Calculated properties

[r2SCAN] alpha-magnesium hydride (space group #136): V/N = 10 Å^3/atom; vs lab value: volume 10.27 Å³/atom (diffraction)
[PBE] C-doped Ag Σ5(210) GB (2 dopant atoms): grain boundary energy (GBE) = -1.16 J m-2, work of separation = 0.972 J m-2, ΔE_seg of the most weakly bound solute = -3.45 eV, dilation perpendicular to the boundary plane = 0.796 Å